{"compound": "LaTiRh₂Zn", "space_group": "I4̄m2, #119", "method": "DFT-PBEsol", "elastic stiffness coefficient c33 [GPa]": 178.1, "elastic stiffness coefficient c44 [GPa]": 12.62, "Poisson's ratio (Voigt–Reuss–Hill average)": 0.418, "longitudinal sound velocity v_l (polycrystalline) [km s⁻¹]": 4.285, "v_t (polycrystal) [km s⁻¹]": 1.608, "θ_D from elastic constants [K]": 205.7}
{"compound": "Ba2Bi2O2S3", "space_group": "C2/m", "method": "DFT-r2SCAN", "electron effective mass m* [m_0]": 0.45}
{"compound": "Ba₄N₂FBr", "space_group": "R3̄m, #166", "method": "DFT-PBEsol", "elastic stiffness coefficient c13 [GPa]": 32.71, "elastic stiffness coefficient c33 [GPa]": 77.08, "elastic stiffness coefficient c44 [GPa]": 21.75, "Poisson's ratio (Voigt–Reuss–Hill average)": 0.304, "longitudinal sound velocity v_l (polycrystalline) [km s⁻¹]": 3.700, "v_t (polycrystal) [km s⁻¹]": 1.962}
{"compound": "In₂SnBi₂", "space_group": "C2/m, #12", "system": "under biaxial strain of -1% in the (100) plane", "method": "DFT-HSE06", "remark": "doubtful", "density of states within about 0.2 eV of the Fermi energy [states/eV per atom]": 0.411}
{"compound": "Hf₃Si₃N₈", "space_group": "R3̄m, #166", "method": "HISS+SOC", "K_0 [GPa]": 269}
{"compound": "Sn₂Si₃", "space_group": "Imm2, #44", "system": "under 4.5 GPa", "method": "rMS-RPBEl", "density of states within about 0.2 eV of the Fermi energy [states/eV per atom]": 0.065}
{"compound": "TiFeCo₃Au", "space_group": "R3m, #160", "method": "DFT-r2SCAN", "remark": "doubtful", "density [g/cc]": 10.26, "⟨d_NN⟩ [Å]": 2.514, "lattice constant a [Å]": 4.783, "cell length c [Å]": 11.70, "mean interatomic distance between cobalt and its 6 nearest neighbouring atoms [Å]": 2.391, "mean interatomic distance between iron and its 6 nearest neighbouring atoms [Å]": 2.390}
{"compound": "Ti₅In", "space_group": "P4/mmm, #123", "method": "DFT (LDA)", "formation energy per atom [eV atom⁻¹]": -0.07}
{"compound": "YLu₂F₃Br₆", "space_group": "C2/m, #12", "system": "+1% [001] uniaxial strain", "method": "optB88-vdW", "computed lowest direct band-gap energy E_dir [eV]": 3.511}
{"compound": "ZnAl₂O₄ spinel", "space_group": "Fd3̄m, #227", "system": "under biaxial strain of -3% in the (110) plane", "method": "PET-MAD-S 1.6 (machine-learned potential)", "cell volume per atom [Å³/atom]": 9.0, "lab value": "unstrained ZnAl2O4 (Fd-3m): volume 9.44 Å³/atom (diffraction)"}
{"compound": "EuLa₂O₄I", "space_group": "P4/mmm, #123", "method": "DFT-r2SCAN", "net magnetization [Bohr magnetons per atom]": 0.75}
{"compound": "Ca4N2Se", "space_group": "Cmcm", "method": "DFT-r2SCAN", "cell volume per atom [Å³/atom]": 19.7}